Computed values

DFT-HSE06 gives tetragonal V₅Cr₄Zn (space group P4/mmm, no. 123) a DOS within ~0.2 eV of EF of 0.576 states/eV per atom.

DFT-r2SCAN gives Zr4NiGe (space group I422) a DOS within ~0.2 eV of EF of 1.095 states/eV per atom.

DFT-PBEsol predicts that a thin (001)-oriented layer of VMo₁₁ (≈13-Å-thick layer, film plane {110} in the underlying cubic frame, outermost Mo exchanged for W) (remark: doubtful) has a DOS within ~0.2 eV of EF of 0.712 states/eV per atom.

DFT-HSE06 gives the (010) surface plane of orthorhombic Ti₂Ru (space group Cmcm, no. 63) (6.6 Å thick) a DOS within ~0.2 eV of EF of 1.068 states/eV per atom.

DFT (LDA) predicts that the (101) surface plane of tetragonal Mo₄BSi (space group P4/mcc, no. 124) (7.4 Å thick) has a DOS within ~0.2 eV of EF of 0.658 states/eV per atom.

optPBE-vdW predicts that Mn3Ge (space group Pm-3m) has a DOS within ~0.2 eV of EF of 1.113 states/eV per atom, a mean Fermi velocity ⟨vF⟩ of 1.861 10⁵ m/s, a degree of spin polarisation around EF of 62.51 % and a max. atomic spin moment ms of 1.664 μ_B. Experiment gives Mn3Ge (P63/mmc) an ordered moment of 2.2 μB (for Mn, give or take 0.1, at 10 K, by polarised neutron diffraction, on a single crystal).

HSE03 gives the (100) surface plane of tetragonal CaPt₃Si (space group I4mm, no. 107) (8.0 Å thick) (remark: doubtful) a DOS within ~0.2 eV of EF of 0.340 states/eV per atom.

DFT-HSE06 gives the (010) surface plane of monoclinic InAu₂SnBi (space group C2/m, no. 12) (6.7 Å thick) (remark: doubtful) a DOS within ~0.2 eV of EF of 0.295 states/eV per atom.

GAM predicts that monoclinic Ca₃PdCu (space group P2₁/m, no. 11) has a DOS within ~0.2 eV of EF of 0.556 states/eV per atom.

HSEsol predicts that ScAu (space group Pm-3m) has a DOS within ~0.2 eV of EF of 0.480 states/eV per atom and a mean Fermi velocity ⟨vF⟩ of 8.046 10⁵ m/s.

DFT (LDA) gives the (112̄0) surface plane of rhombohedral Cr₂AlC (space group R3̄m, no. 166) (5.6 Å thick) a DOS within ~0.2 eV of EF of 0.912 states/eV per atom, a degree of spin polarisation around EF of 33.26 % and a max. atomic spin moment ms of 2.730 μ_B.

DFT-HSE06 predicts that a thin (101)-oriented layer of Pt₃Ga (thickness ~9 Å, Pd replacing the outermost Pt atoms) has a DOS within ~0.2 eV of EF of 0.423 states/eV per atom.

DFT-HSE06 predicts that the (110) surface plane of tetragonal Cr₄Al (space group I4/m, no. 87) (13.6 Å thick) has a DOS within ~0.2 eV of EF of 0.357 states/eV per atom.

DFT-r2SCAN predicts that the (110) surface plane of tetragonal Ti₂NiAu (space group P4mm, no. 99) (8.9 Å thick) has a DOS within ~0.2 eV of EF of 0.719 states/eV per atom.

r²SCAN+D3(BJ) predicts that the (110) surface plane of tetragonal Au₂AgZn (space group P4/mmm, no. 123) (8.5 Å thick) has a DOS within ~0.2 eV of EF of 0.267 states/eV per atom.

AM05 predicts that PtSi (space group I4/mcm) has a DOS within ~0.2 eV of EF of 0.170 states/eV per atom.

DFT-HSE06 gives the (100) surface plane of tetragonal BaMgAu₂Ga (space group I4̄m2, no. 119) (4.4 Å thick) (remark: doubtful) a DOS within ~0.2 eV of EF of 0.353 states/eV per atom.

HSE12s gives the (101̄0) surface plane of trigonal Ag₅Cu (space group P3̄m1, no. 164) (12.3 Å thick) a DOS within ~0.2 eV of EF of 0.219 states/eV per atom.

DFT-HSE06 predicts that a (010) film of PtAg3 (about 8 Å thick ({110} on the underlying cubic axes), with Au for the outermost Ag) has a DOS within ~0.2 eV of EF of 0.201 states/eV per atom.

optB88-vdW predicts that the (100) surface plane of tetragonal BaIr₂As₂ (space group I4/mmm, no. 139) (6.1 Å thick) has a DOS within ~0.2 eV of EF of 0.513 states/eV per atom.

SCAN+rVV10 gives the (100) surface plane of tetragonal YPd₂Ge₂ (space group I4/mmm, no. 139) (8.4 Å thick) a DOS within ~0.2 eV of EF of 0.537 states/eV per atom.

DFT-HSE06 predicts that the (311) surface plane of L12 Fe₃Ge (5.4 Å thick) has a DOS within ~0.2 eV of EF of 0.308 states/eV per atom, a degree of spin polarisation around EF of -5.39 % and a max. atomic spin moment ms of 3.089 μ_B.

DFT-r2SCAN predicts that the (112̄0) surface plane of hexagonal LaPtPdIn (space group P6̄m2, no. 187) (9.2 Å thick) has a DOS within ~0.2 eV of EF of 0.597 states/eV per atom.

DFT-HSE06 gives the (010) surface plane of orthorhombic CaPdNiAl₅ (space group Imm2, no. 44) (10.9 Å thick) a DOS within ~0.2 eV of EF of 0.369 states/eV per atom.

DFT-HSE06 predicts that the (100) surface of Y5CS5 (space group C2/m) (17.2 Å film) has a DOS within ~0.2 eV of EF of 0.218 states/eV per atom.

DFT-PBEsol gives the (110) surface plane of tetragonal Sr₂MgAu (space group P4/mmm, no. 123) (8.1 Å thick) (remark: doubtful) a DOS within ~0.2 eV of EF of 0.909 states/eV per atom.

DFT-r2SCAN gives Ga2Al3 (space group R-3m) a DOS within ~0.2 eV of EF of 0.355 states/eV per atom.

r²SCAN+SOC gives the (100) surface plane of orthorhombic Ir₂Si (space group Pnma, no. 62) (7.9 Å thick) a DOS within ~0.2 eV of EF of 0.711 states/eV per atom.

DFT-PBEsol gives a thin (100)-oriented layer of Ca₂Cu₂Ga (thickness ~8 Å, Ba replacing the outermost Ca atoms) a DOS within ~0.2 eV of EF of 0.685 states/eV per atom.

MS-PBEl gives the (311) surface plane of fluorite PaO₂ (8.1 Å thick) a DOS within ~0.2 eV of EF of 1.472 states/eV per atom.

DFT (LDA) predicts that the (001) surface plane of orthorhombic MoAl₂ (space group Cmcm, no. 63) (9.2 Å thick) has a DOS within ~0.2 eV of EF of 0.701 states/eV per atom.

SOGGA gives the (110) surface of FeCo2Pt3Ni2 (space group P4mm) (9.4 Å film) a DOS within ~0.2 eV of EF of 1.305 states/eV per atom, a degree of spin polarisation around EF of -62.40 % and a max. atomic spin moment ms of 3.016 μ_B.